We ran PBE+U on Cs3F9MgNi2 in P6_3/mmc, no. 194 and found that its lattice constant a is 6.112 Å and its lattice constant c is 14.74 Å.
When ordered Ge1.5Si1.5N4 in P-6, no. 174 ((0001) plane strained biaxially by -1.5%) is calculated with DFT-PBEsol, the lattice constant a is 7.716 Å, the lattice constant c is 3.015 Å, the density is 4.425 g/cm³, the mean distance to the nearest neighbour is 1.753 Å, the shortest distance from Ge to its first shell of neighbours is 1.812 Å and the longest distance from Ge to its first shell of neighbours is 1.839 Å.
When YAgO3 in P63cm is calculated with DFT-PBE, the lattice constant a is 6.486 Å, the lattice constant c is 11.56 Å, the density is 5.788 g/cm³, the mean distance to the nearest neighbour is 2.106 Å, the shortest distance from Y to its first shell of neighbours is 2.306 Å and the longest distance from Y to its first shell of neighbours is 2.395 Å.
We ran DFT-PBEsol on Cs2NO6P in Pm, no. 6 and found that its lattice constant a is 5.084 Å, its lattice constant b is 6.003 Å, its lattice constant c is 7.688 Å, its density is 3.019 g/cm³, its mean distance to the nearest neighbour is 1.702 Å and its β of the conventional cell is 107.5 °.
We ran DFT-PBEsol on FeNiPt in P3m1, no. 156 ((0001) plane strained biaxially by -1%) and found that its lattice constant a is 2.614 Å, its lattice constant c is 6.289 Å, its density is 13.81 g/cm³, its mean distance to the nearest neighbour is 2.504 Å, its shortest distance from Ni to its first shell of neighbours is 2.449 Å and its longest distance from Ni to its first shell of neighbours is 2.662 Å.
When GeMgS6Y2 in P-6m2, no. 187 (external pressure of 2 GPa) is calculated with DFT-PBE, the lattice constant a is 4.203 Å, the lattice constant c is 15.01 Å, the density is 3.377 g/cm³, the mean distance to the nearest neighbour is 2.492 Å, the shortest distance from Ge to its first shell of neighbours is 2.373 Å and the longest distance from Ge to its first shell of neighbours is 2.426 Å.
When CGe3Sn4 in P-43m, no. 215 is calculated with DFT-PBE, the lattice constant a is 5.934 Å, the density is 5.601 g/cm³, the mean distance to the nearest neighbour is 2.450 Å, the shortest distance from Ge to its first shell of neighbours is 2.662 Å and the longest distance from Ge to its first shell of neighbours is 2.662 Å.
We ran DFT-PBEsol on Cu2O10Se2Tl in C2/m, no. 12 ((001) plane strained biaxially by -3%) and found that its lattice constant a is 9.174 Å, its lattice constant b is 5.890 Å, its lattice constant c is 8.930 Å, its density is 4.955 g/cm³, its mean distance to the nearest neighbour is 1.770 Å and its shortest distance from O to its first shell of neighbours is 1.626 Å.
We ran DFT-PBE on ordered ScIn0.5Ga0.5O3 in P-3m1, no. 164 (+3% axial strain in the [11-20] direction) and found that its lattice constant a is 3.367 Å, its lattice constant c is 12.58 Å, its density is 4.853 g/cm³, its mean distance to the nearest neighbour is 2.053 Å, its shortest distance from In to its first shell of neighbours is 2.200 Å and its longest distance from In to its first shell of neighbours is 2.265 Å.
When ordered In0.2Ga0.4Al0.4As in Cm, no. 8 (-1% axial strain in the [010] direction) is calculated with DFT-PBE, the lattice constant a is 13.68 Å, the lattice constant b is 4.082 Å, the lattice constant c is 10.12 Å, the density is 4.598 g/cm³, the mean distance to the nearest neighbour is 2.497 Å and the shortest distance from As to its first shell of neighbours is 2.470 Å.
We ran DFT-PBE on CoPtSi2 in Pmc2_1, no. 26 (-2.4% axial strain in the [100] direction) and found that its lattice constant a is 3.314 Å, its lattice constant b is 6.006 Å, its lattice constant c is 5.373 Å, its density is 9.633 g/cm³, its mean distance to the nearest neighbour is 2.307 Å and its shortest distance from Co to its first shell of neighbours is 2.271 Å.
We ran DFT-PBEsol on RhIr3O8 in Cmmm and found that its lattice constant a is 6.327 Å, its lattice constant b is 6.351 Å, its lattice constant c is 6.286 Å, its density is 10.62 g/cm³, its mean distance to the nearest neighbour is 1.954 Å and its shortest distance from Rh to its first shell of neighbours is 1.964 Å.
When Cs2GeI6Pb in P4/mmm, no. 123 (external pressure of 1.5 GPa) is calculated with DFT-PBE, the lattice constant a is 6.080 Å, the lattice constant c is 12.08 Å, the density is 4.859 g/cm³ and the mean distance to the nearest neighbour is 3.232 Å.
When α-LiFeO2-type InLiO2 (+2% axial strain in the [001] direction) is calculated with DFT-PBEsol, the lattice constant a is 4.316 Å, the lattice constant c is 9.470 Å, the density is 5.790 g/cm³, the mean distance to the nearest neighbour is 2.165 Å, the shortest distance from O to its first shell of neighbours is 2.165 Å and the longest distance from O to its first shell of neighbours is 2.189 Å. In the lab, unstrained InLiO2 (I41/amd) shows a = 4.312, c = 9.342 Å (single crystal, diffraction).
We ran PBE+U on C6Gd2LaRu8 in Fmmm, no. 69 and found that its lattice constant a is 5.479 Å, its lattice constant b is 9.806 Å and its lattice constant c is 16.70 Å.
When NaLiTa2O4 in P-3m1 is calculated with DFT-PBE, the lattice constant a is 2.941 Å, the lattice constant c is 11.16 Å, the density is 9.052 g/cm³, the mean distance to the nearest neighbour is 2.174 Å, the shortest distance from Ta to its first shell of neighbours is 2.157 Å and the longest distance from Ta to its first shell of neighbours is 2.161 Å.
When ordered Zr0.5Ti0.5O2 in C2/m, no. 12 (+2.4% axial strain in the [010] direction) is calculated with DFT-PBEsol, the lattice constant a is 12.59 Å, the lattice constant b is 3.960 Å, the lattice constant c is 6.742 Å, the density is 4.189 g/cm³, the mean distance to the nearest neighbour is 1.913 Å and the shortest distance from O to its first shell of neighbours is 1.758 Å. Experiment gives unstrained Zr0.5Ti0.5O2 (orthorhombic, Pbcn) a density of 5.15 g/cm³ (theoretical density from unit cell).
When GeHgNa2O4 in Pmm2, no. 25 (external pressure of 1.5 GPa) is calculated with DFT-PBEsol, the lattice constant a is 2.956 Å, the lattice constant b is 4.281 Å, the lattice constant c is 7.442 Å, the density is 6.757 g/cm³, the mean distance to the nearest neighbour is 2.088 Å and the shortest distance from Na to its first shell of neighbours is 2.156 Å.
We ran DFT-PBE on Al2CoCu in Cmme, no. 67 ((001) plane strained biaxially by +3%) and found that its lattice constant a is 5.171 Å, its lattice constant b is 8.144 Å, its lattice constant c is 4.978 Å, its density is 5.590 g/cm³, its mean distance to the nearest neighbour is 2.482 Å and its shortest distance from Co to its first shell of neighbours is 2.474 Å.
We ran DFT-PBE on 4H-SiC in P63mc (started as P63mc) and found that its lattice constant a is 3.099 Å, its lattice constant c is 10.14 Å, its density is 3.157 g/cm³, its mean distance to the nearest neighbour is 1.897 Å and its shortest distance from Si to another atom is 1.896 Å. In the lab, it shows a = 3.08 Å (4H, may contain about 1 at% Al, X-ray diffraction) and a density of 3.2 g/cm³ (4-layer polytype, ceramic, sintered, mixed 4H/6H, powder with 1.69 wt% O).
When IrNb2Si4Zr in Pm, no. 6 is calculated with DFT-PBEsol, the lattice constant a is 5.052 Å, the lattice constant b is 3.830 Å, the lattice constant c is 6.311 Å, the density is 7.926 g/cm³, the mean distance to the nearest neighbour is 2.515 Å and the β of the conventional cell is 93.86 °.
We ran DFT-PBE on ordered Hf0.5Zr0.5O2 in R-3m, no. 166 and found that its lattice constant a is 3.611 Å, its lattice constant c is 17.69 Å, its density is 8.322 g/cm³ and its mean distance to the nearest neighbour is 2.207 Å.
We ran DFT-PBE on AlAs4In5P2 in Pm, no. 6 and found that its lattice constant a is 7.396 Å, its lattice constant b is 4.256 Å, its lattice constant c is 10.45 Å, its density is 4.859 g/cm³, its mean distance to the nearest neighbour is 2.574 Å and its β of the conventional cell is 90.00 °.
We ran DFT-PBEsol on CeRu2Si2 in I4/mmm, no. 139 and found that its lattice constant a is 4.154 Å, its lattice constant c is 9.602 Å, its density is 7.985 g/cm³, its mean distance to the nearest neighbour is 2.530 Å, its shortest distance from Ru to its first shell of neighbours is 2.369 Å and its longest distance from Ru to its first shell of neighbours is 2.369 Å. Experiment gives it a = 4.197, c = 9.797 Å (body-centred tetragonal ThCr2Si2 type, diffraction).
When Al3AsP2 in P3m1, no. 156 is calculated with DFT-PBEsol, the lattice constant a is 3.917 Å, the lattice constant c is 9.595 Å, the density is 2.836 g/cm³, the mean distance to the nearest neighbour is 2.382 Å, the shortest distance from As to its first shell of neighbours is 2.425 Å and the longest distance from As to its first shell of neighbours is 2.454 Å.
We ran DFT-PBEsol on Mn6ScSi3Sn3 in P-6m2, no. 187 ((0001) plane strained biaxially by +1.2%) and found that its lattice constant a is 5.153 Å, its lattice constant c is 8.462 Å, its density is 6.954 g/cm³, its mean distance to the nearest neighbour is 2.572 Å, its shortest distance from Mn to its first shell of neighbours is 2.504 Å and its longest distance from Mn to its first shell of neighbours is 2.669 Å.
We ran DFT-PBE on AgLaOS in P3m1, no. 156 and found that its lattice constant a is 4.201 Å, its lattice constant c is 5.869 Å, its density is 5.457 g/cm³, its mean distance to the nearest neighbour is 2.426 Å, its shortest distance from Ag to its first shell of neighbours is 2.426 Å and its longest distance from Ag to its first shell of neighbours is 2.426 Å. Experiment gives AgLaOS (P4/nmm) a density of 6.3 g/cm³ (directly measured, not from X-ray cell, measured density).
When HfO8VZr2 in Amm2, no. 38 is calculated with DFT-PBEsol, the lattice constant a is 3.501 Å, the lattice constant b is 7.056 Å, the lattice constant c is 10.27 Å, the density is 7.067 g/cm³ and the mean distance to the nearest neighbour is 2.002 Å.
When KLaO6V2 in P4/mmm, no. 123 is calculated with DFT-PBE, the lattice constant a is 3.871 Å, the lattice constant c is 7.720 Å, the density is 5.397 g/cm³ and the mean distance to the nearest neighbour is 2.075 Å.
We ran PBE+D3(BJ) on CdS2Sn in R3m, no. 160 and found that its lattice constant a is 4.063 Å, its lattice constant c is 22.55 Å, its density is 4.562 g/cm³, its mean distance to the nearest neighbour is 2.547 Å, its shortest distance from Cd to its first shell of neighbours is 2.451 Å and its longest distance from Cd to its first shell of neighbours is 2.451 Å.
We ran DFT-PBEsol on CoMnSb4 in P2/m, no. 10 (-1% axial strain in the [100] direction) and found that its lattice constant a is 5.625 Å, its lattice constant b is 3.324 Å, its lattice constant c is 6.482 Å, its density is 8.233 g/cm³, its mean distance to the nearest neighbour is 2.530 Å and its shortest distance from Mn to its first shell of neighbours is 2.581 Å.
When HfS4Sn in P3m1, no. 156 ((0001) plane strained biaxially by +2%) is calculated with PBE+D3(BJ), the lattice constant a is 3.708 Å, the lattice constant c is 11.53 Å, the density is 5.147 g/cm³, the mean distance to the nearest neighbour is 2.577 Å, the shortest distance from Hf to its first shell of neighbours is 2.563 Å and the longest distance from Hf to its first shell of neighbours is 2.563 Å.